Q: What does HSE06 hybrid DFT give for betaII-lithium manganese orthosilicate?
A: The largest atomic moment is 4.09 μB, the magnetisation is 0.00 T and the lead of parallel spins over the best other order is -6 meV per magnetic atom.

Q: What does HSE06+D3 give for Y2FeS5 in P21/c?
A: The largest atomic moment is 3.73 μB, the magnetisation is 0.00 T and the lead of parallel spins over the best other order is -160 meV per magnetic atom.

Task: estimate the HSE06 hybrid DFT result for MgFeMoO4 in Imm2.
Answer: largest atomic moment 3.79 μB and magnetisation 0.00 T

Task: estimate the r2SCAN+rVV10 result for La2Yb2Te5 in Pmc21 (remark: the magnetic order is undecided).
Answer: largest atomic moment 0.12 μB, magnetisation 0.00 T, size of the spin polarisation at Fermi level 46 % and lead of parallel spins over the best other order 2 meV per magnetic atom

Q: What does r2SCAN+rVV10 give for Ag2BiGeO5 in P-1?
A: The largest atomic moment is 0.37 μB, the magnetisation is 0.00 T and the lead of parallel spins over the best other order is -24.5 meV per magnetic atom.

Q: What does r2SCAN+U+rVV10 give for Fe14O19(OH)4·H2O in C2?
A: The largest atomic moment is 3.92 μB, the magnetisation is 0.00 T and the lead of parallel spins over the best other order is -245.2 meV per magnetic atom.

In the lab, MnN (theta-MnN, tetragonally distorted NaCl type, I4/mmm) shows an ordered moment of 3.3 μB (for Mn, 300 K, neutron powder diffraction).
Q: What does r2SCAN meta-GGA give for wurtzite manganese mononitride (remark: the magnetic order is undecided)?
A: The largest atomic moment is 3.00 μB, the magnetisation is 0.00 T and the size of the spin polarisation at Fermi level is 0.00 %.

Task: estimate the r2SCAN meta-GGA result for Cr2W2N3 in P-3m1.
Answer: largest atomic moment 2.25 μB, magnetisation 0.00 T, size of the spin polarisation at Fermi level 0.00 % and lead of parallel spins over the best other order -188.2 meV per magnetic atom

Task: estimate the r2SCAN+rVV10 result for V3Sb2 in P21/m.
Answer: largest atomic moment 1.90 μB, magnetisation 0.00 T and size of the spin polarisation at Fermi level 0.00 %

Task: estimate the r2SCAN meta-GGA result for NbV3Mn6 in P4/mmm.
Answer: largest atomic moment 3.32 μB, magnetisation 0.00 T and size of the spin polarisation at Fermi level 0.00 %

Task: estimate the r2SCAN meta-GGA result for Sc3Si2 in P4/mbm (remark: the magnetic order is undecided).
Answer: largest atomic moment 0.14 μB, magnetisation 0.07 T, size of the spin polarisation at Fermi level 9 % and lead of parallel spins over the best other order 2.1 meV per magnetic atom

Task: estimate the r2SCAN meta-GGA result for Na4Li2ZrTi3Te9 in P3m1 (remark: the magnetic order is undecided).
Answer: largest atomic moment 0.97 μB, magnetisation 0.08 T, size of the spin polarisation at Fermi level 71 % and lead of parallel spins over the best other order 0.0 meV per magnetic atom